First-principles data

Within r2SCAN, a 2D sheet of In6SSe5 (isotropic in-plane strain of -1%) is found to have an ionization potential of 6.30 eV.

rock-salt hafnium nitride [Fm-3m] was studied in LDA, where its DOS near E_F (about ±0.2 eV) equals 0.292 states/eV per atom, its ⟨v_F⟩ equals 11.30 10⁵ m/s, its free-carrier plasma energy averaged over all directions equals 9.505 eV and its (ρλ)_avg over directions equals 6.393 10⁻¹⁶ Ω m². When HfN (Fm-3m) is measured, the plasma energy is 8.01 eV (film, 295 K, Drude-Lorentz fit to published optical spectra).